DFT results

| Formula | Symmetry | Case | Functional | Remark | Result | observed |
|---|---|---|---|---|---|---|
| Cs2MoOF5 | I4mm | - | PBEsol | - | average electron effective mass 4.91 mₑ | - |
| FrRbK2Cl4 | P2/m | - | PBEsol | - | formation energy per atom -1.95 eV atom⁻¹ | - |
| CaIn2PbBr6 | R3 | - | DSH | - | computed electronic band gap 4.53 eV | - |
| Y2Sc5InN8 | C2/m | neutral Sc vacancy (site 3 of 3), 32-atom supercell, elemental reference states | r²SCAN+D3(BJ)-ATM | - | formation energy E_f 9.82 eV | - |
| Rh4Zn3Sb(100) slab | I4/mmm | slab thickness = 6.5 Å | r²SCAN | - | work function 4.68 eV | - |
| Ba2UMnO6 | Fm-3m | Ta-on-U substitution, 1 of 4 replaced | PBEsol+SOC | doubtful: the moment doesn't fit the electron count, so bands are partly filled on this k-mesh | total spin magnetic moment of the cell 18.43 Bohr magnetons; largest local spin magnetic moment μ_spin 4.158 Bohr magnetons; maximum on-site orbital magnetic moment (absolute value) 0.611 Bohr magnetons | - |
| Tm2Si2O7 | C2/m | - | PBEsol | not the ground state | V/N 12.7 Å^3/atom | volume 12.69 Å³/atom (293 K, diffraction) |
| TiBi2 | Fddd | - | LDA | - | V/N 23.1 Å^3/atom | - |
| YAuAgIn | F-43m | - | PET-OMAD-S (machine-learned potential) | without LO-TO splitting | highest Γ-point phonon frequency 159 cm-1 | - |
| AuHS | Aem2 | - | TASK | - | computed max. energy gap near EF 2.640 eV; computed gap between the highest occupied and lowest unoccupied levels 2.640 eV | - |
| hexagonal delafossite YCuO2 | - | - | r²SCAN | - | a 3.533 angstrom; lattice parameter c 11.33 angstrom | a = 3.522, c = 11.42 Å (powder) |
| YGaF6 | Fm-3m | neutral F vacancy, 32-atom cell, from the pure elements | r²SCAN+rVV10 | - | formation energy E_f 6.30 eV | - |
| InAl2P3 | P3m1 | Zn substituting for Al (site 4 of 4), 1 in 16 | WC | doubtful: it includes the strain energy of another functional's geometry | ΔE_sub 1.27 eV | - |
| BaHOCl | Pnma | - | HSE06 | - | computed max. energy gap near EF 6.674 eV; computed gap between the highest occupied and lowest unoccupied levels 6.674 eV | - |
| Ta6Cr5Mn | Immm | (001) surface, 19.4 Å film | HSE06 | - | computed electronic band gap 0.00 eV | - |
| K3CaHP2O8 | C2/m | neutral Ca vacancy, 60-atom supercell, elemental reference states | LDA | doubtful: it includes the strain energy of another functional's geometry | formation energy E_f 11.02 eV | - |